DFT results

We ran PBE-D3 on 1-(azetidin-1-yl)-1-methyl-N-(propan-2-yl)silanamine at 150 °C and found that its TS energy on the oxide surface is -0.13 eV, its ΔE of reaction on oxide is -0.61 eV, its log10 selectivity towards oxide is 7.80 and its base-10 logarithm of the coverage fraction on the slower surface is -7.17.
When the Hf2Pd5Au(1 1 2) surface [#123] is calculated with RPBE, the adsorption energy of atomic hydrogen at the GGA-RPBE level is -0.18 eV, the E_ads of CO (RPBE) is -0.86 eV and the ΔE(*H) − ΔE(*CO) (GGA-RPBE) is 0.68 eV.
We ran r2SCAN on lead aluminate [#40] and found that its formation energy is -2.71 eV per atom.
When BaTe [Pm-3m] is calculated with r²SCAN+rVV10, the atomic volume is 37.3 Å³ per atom. Experiment gives BaTe (Fm-3m) a volume of 42.62 Å³/atom (diffraction).